First-principles data

We ran MACE-MPA-0 (machine-learned potential) on SnIn<sub>4</sub>Ag<sub>3</sub> (space group P4mm) and found that its cell volume per atom is 23.0 Å³/atom.
We ran DFT-HSE06 on Nb8Au (space group I4/mmm) and found that its cell volume per atom is 17.8 Å³/atom.
We ran EAM (force field) on NiAl3 (space group Pmmm) (-0.8% biaxial strain in the (001) plane) and found that its cell volume per atom is 13.8 Å³/atom.
We ran vdW-DF-cx on InHCl<sub>2</sub> (space group P2<sub>1</sub>/m) and found that its cell volume per atom is 26.5 Å³/atom.
When Ni<sub>2</sub>Pt<sub>2</sub>CoFe<sub>3</sub> (space group Pmmm) is calculated with DFT-PBEsol, the cell volume per atom is 12.0 Å³/atom.
We ran DFT-r2SCAN on FeAuSb4 (space group P2/m) (-1.5% biaxial strain in the (001) plane) and found that its cell volume per atom is 22.4 Å³/atom.
We ran MACE-MPA-0 (machine-learned potential) on CTGS (Ca<sub>3</sub>Ga<sub>3</sub>Si<sub>2</sub>TaO<sub>14</sub>) and found that its cell volume per atom is 12.8 Å³/atom. As measured, it has a volume of 12.35 Å³/atom (diffraction).
When Ag<sub>6</sub>TiZr<sub>2</sub>Hf<sub>3</sub> (space group Cmm2) is calculated with DFT-r2SCAN, the cell volume per atom is 19.2 Å³/atom.
We ran DFT-PBEsol on copper germanium selenide (space group Cc) (-1% axial strain in the [100] direction) and found that its cell volume per atom is 21.2 Å³/atom. Measurements on unstrained Cu2GeSe3 (Cc) find a volume of 21.48 Å³/atom (293 K, diffraction).
We ran DFT-HSE06 on strontium trisulfide (space group P-42<sub>1</sub>m) and found that its cell volume per atom is 22.5 Å³/atom.
We ran DFT-r2SCAN on TiSiC<sub>2</sub> (space group R3m) (R3m atomic arrangement with 38% mixed pairs) and found that its cell volume per atom is 11.7 Å³/atom.
When SnGeSe2 (space group P-1) is calculated with PET-OMAD-S (machine-learned potential), the cell volume per atom is 23.8 Å³/atom.
When CuLu<sub>2</sub>O<sub>4</sub> (space group I4/mmm) is calculated with r²SCAN-L, the cell volume per atom is 11.9 Å³/atom.
We ran DFT-r2SCAN on cubic barium silicide (+1.2% equibiaxial strain in (001)) and found that its cell volume per atom is 25.8 Å³/atom. When unstrained BaSi2 (P-3m1) is measured, the volume is 25.20 Å³/atom (diffraction).
We ran rev-vdW-DF2 on TlCaNaGe (space group F-43m) and found that its cell volume per atom is 25.0 Å³/atom.
We ran DFT-PBEsol on AlPd<sub>3</sub>Ag<sub>5</sub> (space group Imm2) and found that its cell volume per atom is 15.6 Å³/atom.
When In<sub>2</sub>Zr<sub>5</sub>N<sub>3</sub> (space group R-3m) is calculated with PET-OMat-S (machine-learned potential), the cell volume per atom is 16.5 Å³/atom.
When In<sub>2</sub>PAs (space group P-3m1) (P-3m1 atomic arrangement with 12% mixed pairs) is calculated with DFT-r2SCAN, the cell volume per atom is 22.2 Å³/atom.
We ran r²SCAN+SOC on Mo<sub>13</sub>Ti<sub>2</sub>Ta (space group P4/mmm) and found that its cell volume per atom is 15.7 Å³/atom.
We ran r²SCAN+rVV10 on SnPbTe<sub>2</sub> (space group Amm2) and found that its cell volume per atom is 32.6 Å³/atom.
When InNi<sub>2</sub>Pt (space group I-4m2) is calculated with SevenNet-l3i5 (machine-learned potential), the cell volume per atom is 14.6 Å³/atom.
We ran r²SCAN+D3(BJ) on carbon dioxide (space group P4<sub>2</sub>/mnm) (remark: doubtful: two programs disagree under rVV10) and found that its cell volume per atom is 14.0 Å³/atom. In experiments on CO2 (Pa-3), the volume is 14.82 Å³/atom (150 K, diffraction).
We ran PET-OMat-S+D3(BJ) (machine-learned potential) on C7H12Cl6N6O6 (space group C2) (at 1 GPa) and found that its cell volume per atom is 11.3 Å³/atom. In experiments on C7H12Cl6N6O6 (C2) at ambient pressure, the volume is 12.30 Å³/atom (295 K, diffraction).
We ran rSCAN on GaFe<sub>6</sub>Ge (space group P4/mmm) (+3% equibiaxial strain in (001)) and found that its cell volume per atom is 12.3 Å³/atom.